Within GGA-PBEsol, cubic lead(II) titanate (relaxed from Pm-3m) is found to have an enthalpy of formation of -2.40 eV per atom. In experiments on PbTiO3 (P4mm), the formation enthalpy is -1194 kJ/mol (298 K, Kubaschewski's thermochemical tables).
Within PET-OMat-S (machine-learned potential), LiYS$_{2}$ in R-3m is found to have a volume of 20.4 Å3/atom.
Within GGA-PBEsol, matlockite-type SrFCl in P4/nmm (-2.4% biaxial strain in the (001) plane) is found to have an E$_{strain}$ of 6.140 meV per atom and an average in-plane normal stress (+ tensile, − compressive) of -2.058 GPa.
Within r²SCAN+rVV10, Li$_{2}$MgNb$_{2}$O$_{7}$ in I4/mmm (remark: doubtful) is found to have a directionally averaged hole effective mass (harmonic mean) of 2.005 mₑ.
Within GGA-PBE, CdInAlO$_{4}$ in R3m (strained +4.5% in shear between [11-20] and [0001]) is found to have an E$_{strain}$ of 2.206 meV per atom and a shearing stress of 1.245 GPa.
Zn$_{3}$S$_{2}$Se in Cm (uniaxially strained by -2.4% along [100], zero transverse strain) was studied in HSE06@PBE, where its computed lowest direct band-gap energy E$_{dir}$ equals 2.974 eV.
Within LDA, CdF$_{2}$ (cadmium difluoride) in P4$_{2}$/mnm (remark: doubtful: it includes the strain energy of another functional's geometry) is found to have an enthalpy of formation of -2.32 eV per atom. Experimentally, CdF2 (C1 (fluorite), Fm-3m) has a formation enthalpy of -700.4 kJ/mol (298.15 K).
CaHfAs$_{2}$ in R-3m (-1% equibiaxial strain in (0001)) was studied in GGA-PBEsol, where its electronic DOS in a window of about ±0.2 eV centered on the Fermi energy equals 0.164 states/eV per atom, its Fermi velocity averaged over the Fermi surface equals 6.594 10⁵ m/s, its E$_{strain}$ equals 1.957 meV per atom and its average in-plane normal stress (+ tensile, − compressive) equals -1.404 GPa.
Within GGA-PBE, ScAlN2 in R-3m is found to have a static relative permittivity of 33.8.
An ultrathin sheet of SnSSe was studied in HSE (remark: doubtful), where its ionization energy equals 6.48 eV.
Within PBEsol+SOC, an ultrathin sheet of ScGe$_{2}$SbS$_{5}$ (remark: doubtful) is found to have an EA of 5.70 eV.
NiAs-type baria (-2.4% uniaxial strain parallel to [1-100]) was studied in rigid-ion Morse (force field), where its volume equals 20.7 Å3/atom.
Within MACE-MPA-0 (machine-learned potential), TiPt$_{4}$Al in F-43m is found to have an enthalpy of formation of -0.37 eV per atom.
Within rev-vdW-DF2, GeGa$_{2}$Te$_{4}$ in R-3m (-1.5% uniaxial strain parallel to [0001]) is found to have an average transverse strain of 0.288 %.
Within GGA-PBE, Ag$_{2}$CdTl in Pmm2 is found to have a computed band gap E$_{g}$ of 0.00 eV.
Within PET-MAD-S 1.6 (machine-learned potential), Pb$_{5}$C$_{3}$Ge$_{2}$ in P3m1 (remark: without LO-TO splitting) is found to have a highest phonon wavenumber at q = 0 (without LO–TO splitting) of 488 cm^-1.